Q: What does PBEsol+D3 give for Al₃PAs₂ [I-4m2, tetragonal] (-1% biaxial strain parallel to (001))?
A: The calculated direct gap E_g,dir is 1.699 eV.

Task: estimate the DFT-LDA result for Ga₄AlSb₄As [Imm2, orthorhombic] (remark: doubtful: the gap is so narrow that the bands may be inverted).
Answer: conduction-band effective mass 0.02 m₀

Q: What does MS0 give for Ga4AlP4As [I-4m2]?
A: The E_form is -0.49 eV atom⁻¹.

Q: What does r²SCAN+D3(BJ)-ATM give for CdHgC₄N₄Se₂S₂ [C2, monoclinic] (remark: doubtful: it includes the strain energy of another functional's geometry)?
A: The ΔH_mix relative to CdHgC₄N₄Se₄ (I-4) and CdHgC₄N₄S₄ (I-4) is 0.451 meV atom⁻¹.

Task: estimate the r2SCAN meta-GGA result for CaCo2Si2 [I4/mmm] (+3% uniaxial strain along [110]).
Answer: unit cell dimension a 3.918 Å, lattice parameter c 9.785 Å, mass density 4.736 g cm⁻³, avg. NN distance r_NN 2.416 Å, minimum first-shell distance around Co 2.263 Å and longest Co–neighbour distance in the first coordination sphere 2.263 Å
Measurements on unstrained CaCo2Si2 (I4/mmm) find a = 3.916, c = 9.918 Å (X-ray diffraction).

Task: estimate the mBEEF result for wurtzite cadmium sulfide.
Answer: calculated band-gap energy 1.89 eV
Measurements on CdS (P63mc) find a band gap of 2.42 eV.

Q: What does LDA (VWN) give for the scandium gallium aluminum nitride ScGaAlN₃ [P-3m1, trigonal]?
A: The calculated direct gap E_g,dir is 1.143 eV.

Q: What does HSE06 hybrid DFT give for ScTiN [P-6m2]?
A: The B_0 is 139 GPa.

Q: What does r2SCAN meta-GGA give for Cd₂Be₄S₅Se [R3m, rhombohedral]?
A: The conduction-band effective mass is 0.39 m₀.

Q: What does HSE06 hybrid DFT give for potassium hexabromohafnate [C2/m, monoclinic] (in the Tl₂HfBr₆ lattice)?
A: The calculated band-gap energy is 4.42 eV.

Task: estimate the r2SCAN meta-GGA result for the Fe-Co-Zn compound FeCo₄Zn₃ [P4/mmm, tetragonal] (remark: doubtful).
Answer: min. optical phonon freq. at Γ (imag. as negative) 104.0 cm⁻¹

Q: What does HSE06 hybrid DFT give for LaMgNi2Ga2 [P-3m1] (at 6 GPa)?
A: The min. optical phonon freq. at Γ (imag. as negative) is 102.5 cm⁻¹.

Task: estimate the r2SCAN meta-GGA result for Ba₂TiS₂Te₂ [I4/mmm, tetragonal] (in the Ba₂ZrS₂Te₂ lattice).
Answer: density of electronic states g(E) within roughly 0.2 eV on either side of the Fermi level 0.194 states/eV per atom

Task: estimate the SevenNet-0 (machine-learned potential) result for the Cr-Rh compound CrRh₄ [I4/m, tetragonal].
Answer: B_0 228 GPa

Task: estimate the r2SCAN meta-GGA result for the strontium scandium oxide Sr₂Sc₂O₅ [P4/mmm, tetragonal] (in the Ba₂Sc₂O₅ lattice).
Answer: calculated direct gap E_g,dir 2.357 eV

Q: What does SevenNet-l3i5+D3(BJ) (machine-learned potential) give for Cu2GaBSe4 [I-4]?
A: The B_0 is 70 GPa.